DFT results

Co5Si3 (P63/mcm)
functional: r²SCAN
Co 3d PDOS per atom integrated over occupied states: 8.0
centre of gravity of the occupied Co 3d states with respect to the Fermi energy: -2.59 eV
Si 3p PDOS per atom integrated over occupied states: 3.0
centre of gravity of the occupied Si 3p states with respect to the Fermi energy: -5.20 eV

IrWSe4 (Cm)
functional: r²SCAN+rVV10
energy above hull (E_hull): 101 meV/atom
cohesive energy of the solid: 4.88 eV atom⁻¹
density: 8.86 g/cc
spin-orbit-corrected formation energy per atom: -0.398 eV atom⁻¹

Ag2ZnGeS4 (Pmn2_1)
functional: HSE06
calculated bandgap energy: 1.90 eV
observed: Ag2ZnGeS4 (tetragonal, I-42m): band gap 2.5 eV

PmF3 (I4/mmm)
functional: r²SCAN
electron effective mass in the ab plane: 0.60 m0
electron effective mass along c: 0.49 m0

SbNS2Cl6 (Immm)
functional: r²SCAN+rVV10
ΔE(VB1–VB2): 0.07 eV

CsOsH2Br8 (P-1)
functional: r²SCAN+rVV10
magnetization M: 0.00 μB/atom

ScRhIrIn (F-43m)
functional: r²SCAN
total DOS at the Fermi energy calculated with SOC: 0.20 per eV per atom

Cr3MnAs4 (P2/m)
functional: r²SCAN
As 4p PDOS per atom integrated over occupied states: 3.9
centre of gravity of the occupied As 4p states with respect to the Fermi energy: -3.38 eV

NaTlCo2Cl8 (P-1)
functional: r²SCAN+U+rVV10
nearest-neighbour Co–Cl distance: 2.17 Å
nearest-neighbour Na–Cl distance: 2.77 Å
nearest-neighbour Tl–Cl distance: 3.39 Å

Mn4AlSnC2 (P-6m2)
functional: r²SCAN
Mn 3d PDOS per atom integrated over occupied states: 5.6
centre of gravity of the occupied Mn 3d states with respect to the Fermi energy: -3.04 eV
Al 3p PDOS per atom integrated over occupied states: 2.4
centre of gravity of the occupied Al 3p states with respect to the Fermi energy: -3.69 eV
Sn 5s PDOS per atom integrated over occupied states: 1.5
centre of gravity of the occupied Sn 5s states with respect to the Fermi energy: -8.01 eV

C15H23NO5 (P1)
functional: r²SCAN+rVV10 shifted to the HSE06 gap
refractive index for 589 nm light polarised at an angle of 52° to the b-axis: 1.56
refractive index n for 589 nm light polarised at 32° to the c axis: 1.67
refractive index at 589 nm in a direction 34° from the a axis: 2.18

MoSi2 (Pnma)
functional: r²SCAN
remark: metallic, and in good metals electrons carry most of the heat
K/G: 1.28
speed of sound (longitudinal): 8.35 km s⁻¹
transverse sound velocity: 5.16 km s⁻¹
average speed of sound: 5.69 km s⁻¹
Θ_D: 702 K
minimum lattice thermal conductivity: 1.8 W m⁻¹ K⁻¹
observed: MoSi2 (I4/mmm): Debye temperature 759 K (single crystal, from elastic constants, from pulse-echo elastic constants at room temperature)

AcSc(PO4)2 (P-3m1)
functional: r²SCAN
mean net atomic charge of Sc from Bader analysis: 2.22 e
mean net atomic charge of Ac from Bader analysis: 2.43 e
mean net atomic charge of P from Bader analysis: 3.90 e
mean net atomic charge of O from Bader analysis: -1.56 e

NiPt3 (P4/mmm)
functional: r²SCAN
enthalpy of formation: -0.10 eV atom⁻¹

Rb3PbCl5 (Pnma)
functional: r²SCAN+rVV10 shifted to the HSE06 gap
long-wavelength index of refraction: 1.76
ε_inf: 3.09
index of refraction n for 589 nm light: 1.79
optical birefringence (λ → ∞): 0.024
Δn at 589 nm: 0.028
Abbe number V_d: 31

Fe2Rh3Zn (P4/mmm)
functional: r²SCAN
mean net atomic charge of Fe from Bader analysis: 0.72 e
mean net atomic charge of Rh from Bader analysis: -0.62 e
mean net atomic charge of Zn from Bader analysis: 0.41 e

La2Rh4Ge3Bi (P-4m2)
functional: r²SCAN
Bi 6p PDOS per atom integrated over occupied states: 3.0
centre of gravity of the occupied Bi 6p states with respect to the Fermi energy: -3.86 eV

Zn3GeF8 (Cm)
functional: r²SCAN shifted to the HSE06 gap
energy at which direct absorption first reaches 1 per micrometre: 6.15 eV
calculated absorption onset relative to the band gap: 0.62 eV
energy at which direct absorption first reaches 10 per micrometre: 6.22 eV
α_dir(589 nm): 0.00 per μm
ideal solar cell efficiency for a 0.5 μm thick absorber with direct absorption only: 0.0 %

Hf3Zr3AlSb2 (P-62m)
functional: r²SCAN
hyperbolic bandwidth: 0.00 eV
mean imaginary part of the interband dielectric function from 800 to 2500 nm: 31

TaPt (P4/mmm)
functional: r²SCAN
real part of the dielectric function at 633 nm: -4.5
imaginary part of the dielectric function at 633 nm: 32

BaZrGe2O7 (C2)
functional: r²SCAN
abs(C_Q) for Zr: 31.4 MHz
position of the highest-frequency peak in the zirconium NQR spectrum: 9.39 MHz
germanium electric field gradient (V_zz): -7.15 ×10²¹ V/m²
EFG asymmetry (Ge): 0.91
abs(C_Q) for Ge: 33.9 MHz
position of the highest-frequency peak in the germanium NQR spectrum: 5.25 MHz

Ni17S18 (R-3m)
functional: r²SCAN
d ln M/d ln V: 1.06
bulk modulus under hydrostatic loading: 108 GPa

Ra2CrH6 (Fm-3m)
functional: r²SCAN
calculated band gap with SOC: 0.00 eV

CsTlCeBr6 (P-31c)
functional: r²SCAN+rVV10
hole effective mass in the ab plane: 13 m0
effective hole mass along the crystallographic c axis: 26 m0